Calculated properties

With r²SCAN+rVV10 shifted to the HSE06 gap, we obtain for BaBS₃ (P1) a refractive index at 589 nm (at 24° from a) of 2.04, a refractive index at 589 nm (at 41° from c) of 2.30 and a refractive index at 589 nm (at 25° from b) of 2.46.
With r²SCAN shifted to the HSE06 gap, we obtain for Pa2N2S (P-3m1) a refractive index at 589 nm (across c) of 2.93 and a refractive index at 589 nm (along c) of 2.49.
With r²SCAN+rVV10 shifted to the HSE06 gap, we obtain for In₂CdMgCl₆ (P4mm) a refractive index at 589 nm (across c) of 2.05 and a refractive index at 589 nm (along c) of 2.04.
With r²SCAN+rVV10 shifted to the HSE06 gap, we obtain for C₃₂H₂₆CoF₆N₂O₆ (P-1) a refractive index at 589 nm (at 51° from c) of 1.60, a refractive index at 589 nm (at 46° from b) of 1.69 and a refractive index at 589 nm (at 37° from a) of 1.99.
Calculations on NpTl₃K₂O₆ (C2/m) with r²SCAN shifted to the HSE06 gap yield a refractive index at 589 nm (at 5° from a) of 2.25, a refractive index at 589 nm (along b) of 2.29 and a refractive index at 589 nm (nearly perpendicular to the ab plane) of 2.32.
Calculations on Bi₂LuNaCs₂ (Ibam) with r²SCAN+rVV10 shifted to the HSE06 gap yield a refractive index at 589 nm (along a) of 3.22, a refractive index at 589 nm (along b) of 3.20 and a refractive index at 589 nm (along c) of 4.13.
With r²SCAN shifted to the HSE06 gap, we obtain for Nb₂LaO₆Cl (Pnma) a refractive index at 589 nm (along a) of 2.21, a refractive index at 589 nm (along b) of 2.20 and a refractive index at 589 nm (along c) of 2.25.
With r²SCAN shifted to the HSE06 gap, we obtain for AgCd2WO6 (C2/m) a refractive index at 589 nm (nearly perpendicular to the ac plane) of 1.79, a refractive index at 589 nm (at 11° from c) of 1.60 and a refractive index at 589 nm (nearly perpendicular to the bc plane) of 2.32.
Calculations on Ti₃OCl₇ (Cm) with r²SCAN+U+rVV10 shifted to the HSE06 gap yield a refractive index at 589 nm (at 13° from c) of 1.92, a refractive index at 589 nm (at 14° from a) of 2.03 and a refractive index at 589 nm (along b) of 2.09.
Calculations on AuPdF₆ (P-1) with r²SCAN shifted to the HSE06 gap yield a refractive index at 589 nm (at 24° from a) of 2.33, a refractive index at 589 nm (at 43° from b) of 2.71 and a refractive index at 589 nm (at 40° from c) of 3.62.
Calculations on CH₆MnN₁₀ (P2₁/c) with r²SCAN+rVV10 shifted to the HSE06 gap yield a refractive index at 589 nm (along b) of 1.65, a refractive index at 589 nm (at 33° from a) of 1.88 and a refractive index at 589 nm (at 20° from c) of 2.19.
Calculations on YAgOS (Pcca) with r²SCAN shifted to the HSE06 gap yield a refractive index at 589 nm (along a) of 2.60, a refractive index at 589 nm (along b) of 2.66 and a refractive index at 589 nm (along c) of 2.61.
With r²SCAN shifted to the HSE06 gap + SOC, we obtain for orthorhombic Bi₅O₇I a refractive index at 589 nm (along a) of 2.53, a refractive index at 589 nm (along b) of 2.55 and a refractive index at 589 nm (along c) of 2.48.
Calculations on AgNH₃I (P2₁/m) with r²SCAN+rVV10 shifted to the HSE06 gap yield a refractive index at 589 nm (along b) of 2.02, a refractive index at 589 nm (at 3° from c) of 2.05 and a refractive index at 589 nm (nearly perpendicular to the bc plane) of 2.17.
With r²SCAN+rVV10 shifted to the HSE06 gap, we obtain for WMgO₄ (C2/c) a refractive index at 589 nm (along b) of 1.97, a refractive index at 589 nm (nearly perpendicular to the ab plane) of 2.00 and a refractive index at 589 nm (at 9° from a) of 2.16. Measurements on WMgO4 (P2/c) find a refractive index of 2.2027 (at 633 nm, greatest principal value, prism coupler).
With r²SCAN+U shifted to the HSE06 gap, we obtain for LiFeF4 (C2/c) a refractive index at 589 nm (along a) of 1.46, a refractive index at 589 nm (along b) of 1.47 and a refractive index at 589 nm (along c) of 1.47.
Calculations on C9H13NO4 (Cc) with r²SCAN+rVV10 shifted to the HSE06 gap yield a refractive index at 589 nm (along b) of 1.67, a refractive index at 589 nm (at 27° from a) of 1.70 and a refractive index at 589 nm (at 53° from c) of 1.90.
Calculations on PaTl₂KS₄ (P2/m) with r²SCAN+rVV10 shifted to the HSE06 gap yield a refractive index at 589 nm (nearly perpendicular to the bc plane) of 2.56, a refractive index at 589 nm (along b) of 2.74 and a refractive index at 589 nm (at 9° from c) of 3.01.
With r²SCAN shifted to the HSE06 gap + SOC, we obtain for BiCuSnSe3 (P21/m) a refractive index at 589 nm (nearly perpendicular to the bc plane) of 4.22, a refractive index at 589 nm (along b) of 4.70 and a refractive index at 589 nm (at 7° from c) of 4.43.
Calculations on In₂Co₂O₇ (I4₁/amd) with r²SCAN+U shifted to the HSE06 gap yield a refractive index at 589 nm (across c) of 3.19 and a refractive index at 589 nm (along c) of 3.39.
Calculations on BiSiSe3 (R-3) with r²SCAN shifted to the HSE06 gap + SOC yield a refractive index at 589 nm (across c) of 4.31 and a refractive index at 589 nm (along c) of 3.90.
Calculations on Sr₁₁P₁₀ (Immm) with r²SCAN+rVV10 shifted to the HSE06 gap yield a refractive index at 589 nm (along a) of 3.60, a refractive index at 589 nm (along b) of 3.86 and a refractive index at 589 nm (along c) of 3.63.
Calculations on MnBrCl (C2/m) with r²SCAN+U+rVV10 shifted to the HSE06 gap yield a refractive index at 589 nm (nearly perpendicular to the bc plane) of 1.89, a refractive index at 589 nm (at 4° from c) of 1.94 and a refractive index at 589 nm (along b) of 1.94.
With r²SCAN shifted to the HSE06 gap, we obtain for Er3BeCrS7 (P63) a refractive index at 589 nm (across c) of 2.87 and a refractive index at 589 nm (along c) of 3.06.